First-principles data

GGA-PBEsol predicts that a freestanding sheet of ordered Si0.5Ge0.5SSe has a density of states N(E) averaged over approximately EF ± 0.2 eV of 0.198 states/eV per atom. GGA-PBEsol gives ordered TaAs1.5P0.5 (Cm) ([001] axis strained uniaxially by +2%) a cell volume per atom of 17 Å³/atom. PBE+rVV10L predicts that Ti2NbVO8 (Immm) (-2.4% biaxial (010) strain at constant perpendicular cell length) has a magnetization M of 0.2 μB per atom. rigid-ion Morse (force field) gives ScAlO3 (scandium aluminate) (C2/m) (ε_biax = -2.25% in the (001) plane) a total energy per atom referenced to zero strain of 12.79 meV per atom and a mean in-plane stress σ∥ (positive = tensile) of -9.139 GPa. LDA gives MoSeTe (P-3m1) a CBM effective mass of 0.58 m0. GGA-PBE predicts that ordered AlP0.5As0.5 (R3m) (-3% biaxial (0001) strain at constant perpendicular cell length) has a CBM effective mass of 0.32 m0. GGA-PBEsol predicts that SrBiSbO6 (P312) (at p = 10 GPa) has a unit cell dimension a of 5.375 Å, a lattice constant c of 4.965 Å, a mass per unit volume of 6.876 g cm⁻³, a mean nearest-neighbor separation of 2.047 Å, a shortest Bi–X distance (X in the first shell) of 2.088 Å and a maximum first-shell bond length around bismuth of 2.088 Å. GGA-PBEsol gives LuYZrTa (Pmm2) (-2.25% biaxial (001) strain at constant perpendicular cell length) a density of states N(E) averaged over approximately EF ± 0.2 eV of 0.968 states/eV per atom, a mean Fermi speed of 2.663 10⁵ m/s, a total energy per atom referenced to zero strain of 15.87 meV per atom and a mean in-plane stress σ∥ (positive = tensile) of -4.697 GPa. PBEsol+D3(BJ)-ATM gives ordered Zr0.5Ti0.5O2 (I-4m2) (ε_biax = -1% in the (001) plane) a calculated direct gap Eg,dir of 2.633 eV. Measurements on unstrained Zr0.5Ti0.5O2 (alloy, Pbcn) find a band gap of 3.65 eV (diffuse reflectance at room temperature). GFN1-xTB (tight binding) predicts that Sn2Si (Imma) ([010] axis strained uniaxially by -0.5%) has a cell volume per atom of 29 Å³/atom. r²SCAN predicts that rock salt lithium chloride (Fm-3m) ([111] axis strained uniaxially by -1%) has a calculated band-gap energy of 7.3 eV. Experimentally, unstrained LiCl (Fm-3m) has a band gap of 9.4 eV. GW (G0W0 from PBE) gives lonsdaleite (carbon) (P63/mmc) a calculated band-gap energy of 4.5 eV. When C (diamond, Fd-3m) is measured, the band gap is 5.4 eV (298 K). PET-MAD-S 1.6 (machine-learned potential) predicts that Na6AsBi (P-6m2) has a GH of 9.95 GPa, a polycrystalline Young's modulus (Hill) of 25.65 GPa, a c11 of 38.12 GPa, a c12 of 19.24 GPa, a c13 of 4.85 GPa and a c33 of 48.58 GPa. AM05 gives cubic CsGeCl3 (Pm-3m) a CBM effective mass of 0.16 m0. PET-MAD-S 1.6 (machine-learned potential) predicts that VAl5 (R-3c) (remark: without LO-TO splitting) has a maximum zone-center phonon frequency (no LO-TO splitting) of 404 1/cm. r²SCAN gives Ba3ZrTi2O9 (Pmm2) (uniaxial strain ∥ [001]: +2%, transverse dimensions constant) a calculated band-gap energy of 2.6 eV. GGA-PBE gives Sn3PtS8 (R-3m) a cell volume per atom of 24 Å³/atom. r²SCAN predicts that Li2SO4 (lithium sulfate) (Fddd) has a calculated direct gap Eg,dir of 7.019 eV. GGA-PBE gives TiGe (P63/mmc) a D(EF) of 0.258 states/eV per atom, a mean Fermi speed of 3.233 10⁵ m/s, a GH of 16.88 GPa and a polycrystalline Young's modulus (Hill) of 47.36 GPa. r²SCAN predicts that CsCl-type MgRh (Pm-3m) has a mass per unit volume of 7.172 g cm⁻³, a mean nearest-neighbor separation of 2.675 Å, a unit cell dimension a of 3.088 Å and a mean distance d_avg of the 8 nearest atoms from the Rh site of 2.675 Å. Experiment gives it a = 3.099 Å (X-ray powder diffraction). GGA-PBEsol gives Li2HOCl (Pnma) (+2.4% biaxial strain in the (001) plane, other dimensions held) a CBM effective mass of 0.56 m0. GGA-PBE predicts that InAuAl2P4 (Pmm2) has a density of states N(E) averaged over approximately EF ± 0.2 eV of 0.342 states/eV per atom. GGA-PBE predicts that gamma′-Fe4C (Pm-3m) (alternating spin-up and spin-down (111) planes) has a largest local magnetic moment (spin contribution) of 2.962 Bohr magnetons and a relative energy vs. the run started from ferromagnetic order of 114.4 meV per Fe atom. r²SCAN predicts that VW2MoSi8 (P2/m) (+2% biaxial (010) strain at constant perpendicular cell length) has a density of states N(E) averaged over approximately EF ± 0.4 eV of 0.247 states/eV per atom, a total energy per atom referenced to zero strain of 18.49 meV per atom and a mean in-plane stress σ∥ (positive = tensile) of 10.63 GPa. PBE0@PBE predicts that ordered Mg0.25Zn0.75O (Amm2) (ε_biax = -1.2% in the (010) plane) has a calculated direct gap Eg,dir of 3.877 eV. Experiment gives Mg0.25Zn0.75O (alloy, P63mc) a band gap of 3.83 eV (film, optical absorption). LAK predicts that CdNiFe4O8 (R3m) (on the lattice of MgNiFe4O8) has a largest local magnetic moment (spin contribution) of 4.173 Bohr magnetons. LDA predicts that Ca2YInSe5 (Cmc21) (remark: doubtful: it includes the strain energy of another functional's geometry) has a formation enthalpy of -1.6 eV/atom. GGA-PBEsol predicts that YInAlP3 (I4mm) has a cell volume per atom of 20 Å³/atom. HSEsol predicts that a sheet of CrTaSe4 has a largest local magnetic moment (spin contribution) of 3.022 Bohr magnetons. GGA-PBE predicts that ordered Ta0.5Nb0.5Co3 (P4/mmm) (at p = 16 GPa) has a cell volume per atom of 11 Å³/atom. GGA-PBEsol gives CuAlNBr (I212121) (ε_biax = +0.8% in the (001) plane) a maximum first-shell bond length around nitrogen of 1.918 Å and a strain perpendicular to the (001) plane of -0.763 %. GGA-PBE predicts that Li6SnWS8 (P-42m) has a lowest ω_opt(Γ) (< 0 if imaginary) of 17.69 1/cm.